Computed values

Q: What does PBEsol give for Te2SeSO8 (Cm)?
A: The theoretical minimum direct energy gap is 2.913 eV.

Q: What does HSE06 give for ordered Cs₀.₇₅Na₀.₂₅Te (#71) (ε_[001] = -1.6%, uniaxial)?
A: The unit-cell parameter a is 5.908 angstrom, the unit cell dimension b is 6.621 angstrom, the c is 20.27 angstrom, the crystallographic density Dx is 3.904 g/cm^3, the nearest-neighbor distance averaged over all atoms is 3.248 angstrom and the minimum distance from Cs to its nearest neighbors is 3.861 angstrom.

Task: estimate the HISS result for Ta₅Hf₄Ni (#123).
Answer: theoretical VBM–CBM gap 0.00 eV

Task: estimate the r2SCAN result for Zr₆GeSb (#200) (with the lattice vectors of Nb₆GeSb).
Answer: nearest-neighbor distance averaged over all atoms 2.622 angstrom and Zr-site bond length averaged over the 14 nearest neighbours 3.033 angstrom

Q: What does HSE06+D3 give for C5H4F2OS2 (C2/c)?
A: The theoretical VBM–CBM gap is 4.52 eV.

Task: estimate the PET-MAD-S 1.6 (machine-learned potential) result for Ba₃SiAlSn₂ (#44).
Answer: mean atomic volume 34.6 Å³ per atom

Q: What does PBEsol give for Ge₂SiN₄ (#122)?
A: The theoretical VBM–CBM gap is 2.60 eV.

Task: estimate the r2SCAN+rVV10 result for C10H4N4S4 (P21/c).
Answer: mean atomic volume 12.7 Å³ per atom
Experiment gives it a volume of 13.06 Å³/atom (291 K, diffraction).

Task: estimate the r2SCAN result for BaTaO₃ (#221) (with the lattice vectors of BaPuO₃).
Answer: mean density of states in a window of roughly ±0.2 eV centred on EF 0.326 states/eV per atom

Task: estimate the HSE12 result for Ag2NiSn (P4/nmm) (remark: doubtful: it relaxed to a cell whose proportions differ from the given one's by over 8%).
Answer: theoretical VBM–CBM gap 0.00 eV

Task: estimate the SCAN+rVV10 result for AuIn₂SnBi (#156).
Answer: heat of formation -0.09 eV atom⁻¹

Task: estimate the r2SCAN result for K₂NiCl₅ (#107).
Answer: heat of formation -1.52 eV atom⁻¹

Task: estimate the r2SCAN result for ordered Rh₅Sn₀.₅Ge₂.₅ (#6) (ε_biax = -1.5% in the (001) plane).
Answer: unit-cell parameter a 5.453 angstrom, unit cell dimension b 3.934 angstrom, c 10.65 angstrom, crystallographic density Dx 10.99 g/cm^3, nearest-neighbor distance averaged over all atoms 2.461 angstrom and minimum distance from Sn to its nearest neighbors 2.602 angstrom

Q: What does GAM give for ordered Hg₀.₂₅Cd₀.₇₅S (#160)?
A: The heat of formation is -0.41 eV atom⁻¹.

Q: What does HSE06 give for IrAg₆ (#139) (remark: doubtful: it includes the strain energy of another functional's geometry)?
A: The heat of formation is 0.22 eV atom⁻¹.

Task: estimate the SCAN+rVV10 result for 3R-InAgO₂ (+2.25% [11̄00]/[112̄0] shear strain) (remark: doubtful).
Answer: harmonic average of the effective mass of holes over crystal directions 0.959 m_e